Calculated properties

| Crystal | Space group | System | measured | Method | Result |
|---|---|---|---|---|---|
| Cd3S2Se | C2/c, #15 | - | - | r2SCAN | lattice constant a 6.785 Å; b 11.75 Å; lattice constant c 6.779 Å; crystallographic density D_x 6.258 g/cm3; ⟨d_NN⟩ 2.720 Å; conventional unit-cell parameter β 109.4 ° |
| PdCoLaP2 | Cmme, #67 | substitutional Fe impurity at the Pd site (Fe_Pd), site fraction 1/6 | - | r2SCAN | lattice constant a 5.859 Å; b 5.874 Å; lattice constant c 9.398 Å; mean distance between the dopant and its 4 nearest neighbours 2.418 Å; change in average atomic volume -0.555 % |
| Al5Co2 | P6_3/mmc, #194 | substitutional Mn impurity at the Al site (Mn_Al) (next to 6 Al and 6 Co), site fraction 1/20 | - | PBEsol | lattice constant a 7.581 Å; lattice constant c 7.533 Å; mean distance between the dopant and its 12 nearest neighbours 2.522 Å; change in average atomic volume -0.579 % |
| Nb5Te4 | I4/m, #87 | - | a = 10.231, c = 3.719 Å (diffraction) | r2SCAN | lattice constant a 10.38 Å; lattice constant c 3.712 Å; crystallographic density D_x 8.103 g/cm3; ⟨d_NN⟩ 2.810 Å; shortest interatomic distance 2.793 Å |
| Cd3SeTe2 | P-4m2, #115 | substitutional As impurity at the Te site (As_Te) (site 2 of 3), site fraction 1/8 | - | r2SCAN | lattice constant a 4.479 Å; lattice constant c 19.36 Å; mean distance between the dopant and its 4 nearest neighbours 2.613 Å; change in average atomic volume -1.956 % |
| RuCo2Ag | P3m1 | - | - | PBEsol | lattice constant a 2.633 Å; lattice constant c 8.543 Å |
| La3Au8Al3 | P-1 | - | - | r2SCAN | lattice constant a 4.605 Å; b 8.688 Å; lattice constant c 8.758 Å |
| Al3Ca2Si4 | P2_1, #4 | - | - | r2SCAN | lattice constant a 5.755 Å; b 7.871 Å; lattice constant c 7.948 Å |
| W4TaN5 | Cm, #8 | substitutional Sb impurity at the W site (Sb_W) (site 1 of 2), site fraction 1/12 | - | r2SCAN | lattice constant a 5.194 Å; b 14.13 Å; lattice constant c 3.114 Å; change in average atomic volume 9.131 % |
| magnetite (iron(II,III) oxide) | Fd-3m, #227 | substitutional P impurity at the O site (P_O), dopant: P, 3.12% | - | r2SCAN | lattice constant a 8.471 Å; mean distance between the dopant and its 4 nearest neighbours 2.195 Å; change in average atomic volume 0.728 % |
| Cu2Sr3Ba | C2/m, #12 | substitutional Zn impurity at the Cu site (Zn_Cu) (site 2 of 2), site fraction 1/12 | - | r2SCAN | lattice constant a 19.40 Å; b 4.397 Å; lattice constant c 14.13 Å; mean distance between the dopant and its 2 nearest neighbours 2.510 Å; change in average atomic volume 0.393 % |
| BiSe2 | C2/m | - | - | HSE06+D3 | lattice constant a 16.67 Å; b 4.158 Å; lattice constant c 12.18 Å; crystallographic density D_x 7.281 g/cm3; ⟨d_NN⟩ 2.585 Å; conventional unit-cell parameter β 127.6 ° |
| KBr2 | C2/m | - | - | PBEsol | lattice constant a 8.746 Å; b 4.886 Å; lattice constant c 11.97 Å; crystallographic density D_x 2.733 g/cm3; ⟨d_NN⟩ 2.898 Å; conventional unit-cell parameter β 109.1 ° |
| LiNb3O8 (lithium triniobate) | Cmcm, #63 | substitutional Pt impurity at the Li site (Pt_Li), site fraction 1/4 | - | PBEsol | lattice constant a 3.826 Å; b 20.72 Å; lattice constant c 8.690 Å; mean distance between the dopant and its 3 nearest neighbours 1.962 Å; change in average atomic volume -0.656 % |
| rhombohedral barium bismuthate | R-3, #148 | substitutional Ag impurity at the Bi site (Ag_Bi) (site 1 of 2), dopant: Ag, 25% | - | r2SCAN | lattice constant a 6.068 Å; lattice constant c 14.84 Å; mean distance between the dopant and its 6 nearest neighbours 2.213 Å; change in average atomic volume -4.833 % |
| Sc2TeSe | P-6m2, #187 | - | - | r2SCAN | lattice constant a 3.956 Å; lattice constant c 6.816 Å |
| V7Ru | I4/mmm | - | - | r2SCAN | lattice constant a 4.207 Å; lattice constant c 11.90 Å; crystallographic density D_x 7.216 g/cm3; ⟨d_NN⟩ 2.551 Å; shortest interatomic distance 2.542 Å |
| Pt3Mo8W | P2/m, #10 | - | - | r2SCAN | lattice constant a 5.592 Å; b 3.938 Å; lattice constant c 8.838 Å |
| CuPtHf4 | P2/m, #10 | - | - | r2SCAN | lattice constant a 4.523 Å; b 4.532 Å; lattice constant c 5.973 Å; crystallographic density D_x 14.25 g/cm3; ⟨d_NN⟩ 2.846 Å; Hf–neighbour distance averaged over the 13 closest atoms 3.071 Å |
| TaAgCl6 | R-3, #148 | substitutional Ni impurity at the Ag site (Ni_Ag), site fraction 1/4 | - | r2SCAN | lattice constant a 6.267 Å; lattice constant c 17.58 Å; mean distance between the dopant and its 6 nearest neighbours 2.426 Å; change in average atomic volume -0.101 % |
| YCuP | I41md | - | - | r2SCAN | lattice constant a 3.924 Å; lattice constant c 13.65 Å; crystallographic density D_x 5.795 g/cm3; ⟨d_NN⟩ 2.505 Å; shortest interatomic distance 2.260 Å |
| Mn2Ge | I4/mmm | Fe substituting for Mn (12-fold site), 25% Fe | - | PBEsol | lattice constant a 3.521 Å; lattice constant c 12.35 Å; mean distance between the dopant and its 12 nearest neighbours 2.549 Å; change in average atomic volume 0.825 % |
| Ni2SeS3 | - | substitutional Te impurity at the Se site (Te_Se) in a sheet, site fraction 1/6 | - | r2SCAN | lattice constant a 6.725 Å; thickness excluding van der Waals radii 2.966 Å; mean distance between the dopant and its 3 nearest neighbours 2.522 Å; change in the in-plane area per atom 0.564 % |
| AgAu2Mn | I-4m2, #119 | substitutional Ni impurity at the Ag site (Ni_Ag), site fraction 1/9 | - | r2SCAN | lattice constant a 4.002 Å; lattice constant c 8.332 Å; mean distance between the dopant and its 12 nearest neighbours 2.806 Å; change in average atomic volume -1.264 % |
| ZrTi3Zn8 | P3m1 | Cd substituting for Zn (site 1 of 4), 1 in 24 | - | r2SCAN | lattice constant a 5.093 Å; lattice constant c 8.249 Å; mean distance between the dopant and its 6 nearest neighbours 2.610 Å; change in average atomic volume 1.342 % |
| Ga8NP7 | R3, #146 | - | - | r2SCAN | lattice constant a 9.239 Å; lattice constant c 11.41 Å |
| ZnHgS2 | Pm, #6 | - | - | r2SCAN | lattice constant a 6.915 Å; b 3.977 Å; lattice constant c 9.880 Å |
| Cu4Ag | C2/m, #12 | substitutional Co impurity at the Cu site (Co_Cu), site fraction 1/24 | - | r2SCAN | lattice constant a 8.270 Å; b 3.693 Å; lattice constant c 5.850 Å; mean distance between the dopant and its 12 nearest neighbours 2.614 Å; change in average atomic volume 0.146 % |
| titanium dioxide-II | - | substitutional Hf impurity at the Ti site (Hf_Ti), site fraction 1/16 | - | r2SCAN | lattice constant a 4.571 Å; b 5.530 Å; lattice constant c 4.913 Å; mean distance between the dopant and its 6 nearest neighbours 2.069 Å; change in average atomic volume 1.258 % |
| juangodoyite CuNa2C2O6 | - | substitutional Mn impurity at the Na site (Mn_Na), site fraction 1/8 | - | PBEsol | lattice constant a 5.594 Å; b 8.074 Å; lattice constant c 6.168 Å; mean distance between the dopant and its 6 nearest neighbours 2.240 Å; change in average atomic volume -1.313 % |
| Co3Mn2Si | Cmmm, #65 | - | - | PBEsol | lattice constant a 3.948 Å; b 11.91 Å; lattice constant c 5.566 Å; crystallographic density D_x 7.986 g/cm3; ⟨d_NN⟩ 2.391 Å; shortest interatomic distance 2.363 Å |
| SnCdCu2Se3Te | P1, #1 | - | - | r2SCAN | lattice constant a 5.951 Å; b 5.953 Å; lattice constant c 7.187 Å |